Simulation summary

| Formula | Symmetry | System | Theory | Result | measured |
|---|---|---|---|---|---|
| ordered Cd0.25Zn0.75O | R-3m, No. 166 | -2% biaxial strain in the (0001) plane | DFT (r2SCAN) | volume 10.3 Å³/atom | - |
| Pd2CuSn | Pmmm | - | DFT (r2SCAN) | lattice constant a 3.965 Å; lattice constant b 7.872 Å; lattice constant c 7.922 Å; density 10.61 g/cm³; mean distance to the nearest neighbour 2.746 Å | a = 3.94 Å (X-ray powder diffraction, on the paper's own axes), density 11.1 g/cm³ (cabriite) |
| Sr2HfPtO6 | C2/m | at 10 GPa | hybrid DFT (HSE06) | calculated smallest direct gap 3.802 eV | - |
| Zr2PtCo3Si4 | P-4m2 | - | HISS+SOC | density of states within about 0.2 eV of the Fermi level 0.309 states/eV per atom | - |
| NiCoPd3Al | P-6m2 | - | TASK | calculated band gap 0.00 eV | - |
| Ga3Fe4Si | Im-3m, No. 229 | - | DFT (PBEsol) | density of states within about 0.2 eV of the Fermi level 0.958 states/eV per atom; spin polarisation near the Fermi level -57.46 %; largest spin moment on one atom 0.406 μB | - |
| GaScHf4N2 | P-6m2, No. 187 | -1% uniaxial strain along [1-100] | DFT (r2SCAN) | density of states within about 0.2 eV of the Fermi level 0.488 states/eV per atom; energy relative to the unstrained cell 1.363 meV/atom; uniaxial stress, positive in tension -2.520 GPa | - |
| Ti2SiBiTe2 | P-4m2 | - | DFT (LDA) | density of states within about 0.2 eV of the Fermi level 0.529 states/eV per atom | - |
| Nb2MoReS8 | P3m1 | - | r2SCAN+rVV10 | lattice constant a 3.275 Å; lattice constant c 24.32 Å; density 5.325 g/cm³; mean distance to the nearest neighbour 2.436 Å | - |
| Al5CuIrTi | P3m1, No. 156 | +3% biaxial strain in the (0001) plane | DFT (r2SCAN) | lattice constant a 4.326 Å; lattice constant c 7.788 Å; density 5.770 g/cm³; mean distance to the nearest neighbour 2.541 Å; shortest distance from Ir to its first shell of neighbours 2.517 Å; longest distance from Ir to its first shell of neighbours 2.908 Å | - |
| V3HfSiC2 | Cmcm, No. 63 | - | DFT (PBEsol) | lowest optical phonon at the zone centre (negative if imaginary) -37.42 cm⁻¹ | - |
| Ag5K7Sb4O16 | P2, No. 3 | - | OFR2 | calculated smallest direct gap 1.449 eV | - |